Calculated properties

DFT-r2SCAN run on BaFe2Si2N [I4/mmm, No. 139] finished: density = 5.540 g/cm³, mean distance to the nearest neighbour = 2.130 Å, lattice constant a = 3.930 Å, lattice constant c = 12.39 Å, mean distance from the Fe site to its 4 nearest neighbours = 2.387 Å
SevenNet-0 (machine-learned potential) run on MnNi3Ga2 [P-3m1, No. 164], -1.5% equibiaxial strain in (0001) (remark: without LO-TO splitting) finished: highest zone-center phonon = 243 cm⁻¹
DFT-HSE06 run on TeO2 [C2, No. 5] (remark: doubtful: it relaxed to a cell whose proportions differ from the given one's by over 8%) finished: volume = 16.2 Å³ per atom; vs lab value: TeO2 (P41212): volume = 14.66 Å³/atom (diffraction)
DFT-r2SCAN run on tetragonal BaWO4, +1% equibiaxial strain in (001) (remark: without LO-TO splitting) finished: highest zone-center phonon = 934 cm⁻¹; vs lab value: unstrained BaWO4 (scheelite, I41/a): highest zone-centre phonon = 926 cm⁻¹ (single crystal, 300 K, Raman scattering)
WC run on In [Cmcm, No. 63] finished: density of states within about 0.4 eV of the Fermi level = 0.472 states/eV per atom
DFT-PBEsol run on BaSrZn4In2Ga2 [Amm2, No. 38], constrained to the BaSrMg4In2Ga2 lattice finished: density of states within about 0.2 eV of the Fermi level = 0.381 states/eV per atom
DFT-r2SCAN run on KNaLiVTe4 [I-4, No. 82] finished: electron effective mass = 0.90 electron masses
DFT-HSE06 run on RbBrCl2 [R-3m, No. 166] finished: calculated smallest direct gap = 4.069 eV, hole mass (harmonic mean over directions) = 2.303 m_e, shear modulus (Hill average) = 3.82 GPa, Young's modulus (Hill average) = 10.23 GPa, elastic constant C11 = 14.64 GPa, elastic constant C12 = 9.54 GPa
DFT-HSE06 run on Sr2CaF6 [Immm, No. 71] finished: calculated band gap = 9.07 eV
evGW@r2SCAN run on MgSnBr6 [R-3, No. 148], -1.5% equibiaxial strain in (0001) finished: calculated band gap = 3.53 eV
rev-vdW-DF2 run on HfZr3Se6Te2 [P3m1] (remark: doubtful: it includes the strain energy of another functional's geometry) finished: formation energy = -1.23 eV per atom
DFT-PBEsol run on BaPbWO6 [P312, No. 149], at p = 4 GPa finished: lowest optical phonon at the zone centre (negative if imaginary) = 17.25 cm⁻¹, mean electronic relative permittivity = 5.162, long-wavelength refractive index (mean over directions) = 2.272